niobium triselenide (P21/m, No. 11); r²SCAN+rVV10; shear elastic modulus 27 GPa; Young modulus 68 GPa; vs experimental value: Young's modulus = 250 GPa (298 K, along chain axis, vibrating reed)
Cs2Au3Sn (Pmma); r2SCAN; formation enthalpy -0.37 eV/atom
Cu3As (I-43d); PBEsol; formation enthalpy 0.01 eV/atom; vs experimental value: Cu3As (phase not stated): formation enthalpy = -11.715 kJ/mol (298.15 K)
Ag2ZnGeSeS3 (Cm, No. 8); HSE06; hole Fermi surface complexity factor (HSE06) 3.1; smallest principal hole effective mass (HSE06) 0.35 m0; HSE06 hole effective mass along the heaviest direction 11.4 m0; smallest HSE06 direct gap between the top two valence bands near the band edge 0.10 eV; assured Nv*K* for holes (HSE06) 2.5; assured HSE06 hole DOS effective mass 1.25 m0
Pd4Au3 (R-3m, No. 166); r2SCAN (remark: the magnetic order is undecided); magnetic moment 0.19 μB per atom
Ag2ZnSiTe4 (I-4); HSE06; atomic volume 30.1 Å^3/atom
Sr2Cu2CoO2Se2 (I4/mmm, No. 139); HSE06; theoretical smallest valence-to-conduction band separation at the same k-point 2.32 eV
Hf2TcIr (Fm-3m, No. 225); r2SCAN; bulk modulus K 216 GPa
GaAl3P4 (P-43m, No. 215), point defect Co_Al; the study of a defect (r²SCAN, along one configuration coordinate); FWHM of the defect emission band at room temperature 0.31 eV; defect electron-phonon coupling strength (Huang-Rhys S) 7.7
Cs2HgO2 (I4/mmm, No. 139); r2SCAN; high-frequency dielectric constant ε∞ (r2SCAN) 3.10
Ca2Ga2Se5 (P-3m1, No. 164); r²SCAN+rVV10; magnetic moment 0.00 μB per atom
Ti6C2N (C2/m); r2SCAN; atomic volume 13.0 Å^3/atom
HfV2O6 (Pbcn, No. 60); r²SCAN+U; bulk modulus K 185 GPa
Ca3PbSe4 (Pmmm); r2SCAN; bulk modulus K 52 GPa
LaAg5F8 (I-4m2, No. 119); r2SCAN; bulk modulus K 75 GPa
TaFe (R-3m, No. 166); r2SCAN; bulk modulus K 197 GPa
Sr16AgCo7Te8O48 (P-1, No. 2); r²SCAN+U; atomic volume 12.8 Å^3/atom
clinopyroxene CaZnGe2O6 (C2/c, No. 15); a hybrid's calculation of manganese's light (HSE06 ΔSCF on r²SCAN+U's structure, scaled to measurement); photon energy of Mn(II) emission 1.859 eV
zinc aluminate spinel (Fd-3m, No. 227); HSE06; theoretical bandgap energy 6.04 eV
TiV4W (F-43m), (100) surface; the study of adsorption in HSE06+D4 (starting from r²SCAN's structures); hydrogen adsorption energy E_ads at the HSE06-D4 level -1.42 eV
CaYBiSe4 (P2/m, No. 10), (011) surface plane; r2SCAN; surface energy σ 0.47 J/m^2
Hf8Si(CN2)3N10 (P-3m1, No. 164); r²SCANh; theoretical bandgap energy 2.21 eV
Ta4C2N (R-3m, No. 166); r2SCAN; bulk modulus K 295 GPa
CdBeTe2 (Pna21); DD-RSH-CAM with spin-orbit coupling; theoretical bandgap energy 2.73 eV